At the PBEsol level, Br4 Cd1 Na2 [Cmmm] (-0.75% uniaxial strain along [001]) shows a mean atomic volume of 28.9 A^3/atom.
At the MACE-MPA-0 (machine-learned potential) level, Co3Ge [Fm-3m] shows a mean atomic volume of 11.5 A^3/atom.
At the r2SCAN level, Au1 In2 Mg2 Pd1 Zr2 [P-4m2] shows a mean atomic volume of 19.8 A^3/atom.
At the r2SCAN level, ordered Ge0.5625Si0.4375 [P3m1] shows a mean atomic volume of 21.5 A^3/atom.
According to GFN1-xTB (tight binding), S2 Se4 Ti1 W2 [P3m1] (remark: doubtful: it relaxed to a cell whose proportions differ from the given one's by over 8%) has a mean atomic volume of 18.4 A^3/atom.
According to PET-OMat-S (machine-learned potential), TiNi4Al5 [P4/mmm] has a mean atomic volume of 12.8 A^3/atom.
According to PBEsol, Cd1 Mg1 Se3 Zn1 [Imm2] has a mean atomic volume of 25.5 A^3/atom.
At the r2SCAN level, Si3 U1 [Pm-3m] (+1% biaxial strain in the (001) plane) shows a mean atomic volume of 16.3 A^3/atom. Experimentally, unstrained Si3 U1 (Pm-3m) has a volume of 16.36 Å³/atom (diffraction).